Simulation summary

cubic Co in Fm-3m, #225; PBE; density: 8.990 g/cm³; mean distance to the nearest neighbour: 2.488 Å; lattice constant a: 3.518 Å; mean distance from Co to its 12 nearest neighbours: 2.488 Å; vs observed: density 8.8 g/cm³ (fcc, 298 K), a = 3.544 Å (β, fcc, 298 K)
orthorhombic Au1 Er1 in Cmcm, #63; PBEsol; density: 12.99 g/cm³; mean distance to the nearest neighbour: 2.958 Å; lattice constant a: 3.737 Å; lattice constant b: 10.78 Å; lattice constant c: 4.622 Å; mean distance from Er to its 7 nearest neighbours: 3.030 Å; vs observed: a = 3.65, b = 10.81, c = 4.58 Å (diffraction, on the paper's own axes)
AlGaAs2 in P3m1, 4 + 4 superlattice; PBEsol; density: 4.490 g/cm³; mean distance to the nearest neighbour: 2.453 Å; lattice constant a: 4.000 Å; lattice constant c: 26.33 Å; mean distance from Ga to its 4 nearest neighbours: 2.455 Å; mean distance from Al to its 4 nearest neighbours: 2.457 Å
hexagonal Mo1 S1 Te1 in P63mc, #186; PBE+D3(BJ); density: 6.981 g/cm³; mean distance to the nearest neighbour: 2.515 Å; lattice constant a: 3.317 Å; lattice constant c: 12.76 Å; mean distance from Mo to its 6 nearest neighbours: 2.565 Å
orthorhombic N2 Nb1 Ta1 in Imm2, #44, 3/3 superlattice; PBE; density: 11.45 g/cm³; mean distance to the nearest neighbour: 2.226 Å; lattice constant a: 2.913 Å; lattice constant b: 2.914 Å; lattice constant c: 30.94 Å; mean distance from Nb to its 6 nearest neighbours: 2.243 Å
tetragonal La1 O8 Sc1 Ta2 in I-4, #82; PBEsol; density: 7.623 g/cm³; mean distance to the nearest neighbour: 1.962 Å; lattice constant a: 5.196 Å; lattice constant c: 10.87 Å; mean distance from Ta to its 4 nearest neighbours: 1.888 Å
orthorhombic Cr1 Fe1 Te2 in Pmma, #51, 1/1 superlattice; PBEsol (remark: not the ground state); density: 7.866 g/cm³; mean distance to the nearest neighbour: 2.680 Å; lattice constant a: 5.436 Å; lattice constant b: 4.056 Å; lattice constant c: 6.952 Å; mean distance from Cr to its 8 nearest neighbours: 2.719 Å
orthorhombic Cr1 F2 Mn1 N2 in Cmm2, #35, 2/2 superlattice; PBEsol; density: 4.538 g/cm³; mean distance to the nearest neighbour: 1.857 Å; lattice constant a: 6.221 Å; lattice constant b: 7.041 Å; lattice constant c: 5.778 Å; mean distance from Cr to its 6 nearest neighbours: 1.938 Å
trigonal N3 Ti1 W1 Zr1 in P3m1, #156; PBEsol; density: 9.814 g/cm³; mean distance to the nearest neighbour: 2.149 Å; lattice constant a: 3.064 Å; lattice constant c: 7.596 Å; mean distance from W to its 6 nearest neighbours: 2.155 Å
monoclinic Co8 Pd1 Ru1 in P2/c, #13, 2/2 superlattice; PBEsol; density: 10.06 g/cm³; mean distance to the nearest neighbour: 2.428 Å; lattice constant a: 6.135 Å; lattice constant b: 5.103 Å; lattice constant c: 8.321 Å; β of the conventional cell: 120.7 °
triclinic As4 Mo2 Nb1 Ta1 in P-1, #2, 2/2 superlattice; PBE; density: 9.209 g/cm³; mean distance to the nearest neighbour: 2.555 Å; lattice constant a: 6.117 Å; lattice constant b: 6.528 Å; lattice constant c: 6.913 Å; mean distance from Nb to its 6 nearest neighbours: 2.673 Å
cubic CsPbBr3 in Pm-3m; PBEsol; density: 4.778 g/cm³; mean distance to the nearest neighbour: 3.174 Å; lattice constant a: 5.863 Å; mean distance from Br to its 2 nearest neighbours: 2.931 Å; vs observed: a = 5.874 Å (cubic perovskite); CsPbBr3 (orthorhombic, Pnma): density 4.86 g/cm³
monoclinic Co1 Mn1 P4 in P2/m, #10; PBEsol; density: 5.261 g/cm³; mean distance to the nearest neighbour: 2.236 Å; lattice constant a: 4.965 Å; lattice constant b: 2.687 Å; lattice constant c: 5.625 Å; β of the conventional cell: 90.10 °
diamond-cubic Ge; PBE; density: 5.058 g/cm³; mean distance to the nearest neighbour: 2.493 Å; lattice constant a: 5.757 Å; mean distance from Ge to its 4 nearest neighbours: 2.493 Å; vs observed: density 5.323 g/cm³ (at STP), a = 5.658 Å (diamond, table headed low temperature)
monoclinic Ge1 Ni1 Pd1 Si1 in Pm, #6, 1/1 superlattice; PBE; density: 7.629 g/cm³; mean distance to the nearest neighbour: 2.397 Å; lattice constant a: 5.521 Å; lattice constant b: 3.484 Å; lattice constant c: 6.016 Å; β of the conventional cell: 90.28 °
hexagonal Mo1 N2 Zr1 in P-6m2, #187; LDA; density: 8.469 g/cm³; mean distance to the nearest neighbour: 2.168 Å; lattice constant a: 2.966 Å; lattice constant c: 5.540 Å; mean distance from Zr to its 6 nearest neighbours: 2.276 Å
hexagonal Ag1 Cd1 in P-6m2, #187, 3/3 superlattice; PBE; density: 9.218 g/cm³; mean distance to the nearest neighbour: 2.956 Å; lattice constant a: 3.060 Å; lattice constant c: 14.68 Å; mean distance from Cd to its 12 nearest neighbours: 3.083 Å; mean distance from Ag to its 12 nearest neighbours: 2.995 Å
orthorhombic K2 Pt1 S1 Se1 in Pmmn, #59, 2/2 superlattice; LDA; density: 5.347 g/cm³; mean distance to the nearest neighbour: 2.727 Å; lattice constant a: 3.652 Å; lattice constant b: 7.002 Å; lattice constant c: 18.67 Å; mean distance from S to its 2 nearest neighbours: 2.363 Å
tetragonal Ir1 Mo6 Pt1 in P-4m2, #115, 2/2 superlattice; PBE; density: 12.79 g/cm³; mean distance to the nearest neighbour: 2.563 Å; lattice constant a: 4.994 Å; lattice constant c: 10.03 Å; mean distance from Pt to its 12 nearest neighbours: 2.801 Å; mean distance from Ir to its 12 nearest neighbours: 2.790 Å
trigonal C1 Hf1 Mo2 N3 Ti1 in P3m1, #156, 2/2 superlattice; PBE; density: 9.192 g/cm³; mean distance to the nearest neighbour: 2.195 Å; lattice constant a: 2.946 Å; lattice constant c: 22.70 Å; mean distance from Ti to its 6 nearest neighbours: 2.183 Å; mean distance from Hf to its 6 nearest neighbours: 2.281 Å
trigonal C4 Si1 Sn1 Ta2 in P3m1, #156, 2/2 superlattice; PBEsol; density: 8.511 g/cm³; mean distance to the nearest neighbour: 2.031 Å; lattice constant a: 3.329 Å; lattice constant c: 22.64 Å; mean distance from Si to its 4 nearest neighbours: 1.967 Å; mean distance from Sn to its 4 nearest neighbours: 2.157 Å
rhombohedral Al2 As3 In2 P1 in R3m, #160; PBE; density: 4.365 g/cm³; mean distance to the nearest neighbour: 2.511 Å; lattice constant a: 4.164 Å; lattice constant c: 40.99 Å; mean distance from Al to its 4 nearest neighbours: 2.499 Å
monoclinic Pd2 Pt1 Sn1 Te4 in Pm, #6, 1/1 superlattice; PBEsol; density: 9.171 g/cm³; mean distance to the nearest neighbour: 2.652 Å; lattice constant a: 6.896 Å; lattice constant b: 4.107 Å; lattice constant c: 7.041 Å; β of the conventional cell: 109.7 °
In2AlGaN4 in Pm, 1 + 1 superlattice; PBEsol; density: 6.094 g/cm³; mean distance to the nearest neighbour: 1.973 Å; lattice constant a: 5.414 Å; lattice constant b: 3.316 Å; lattice constant c: 5.803 Å; β of the conventional cell: 90.06 °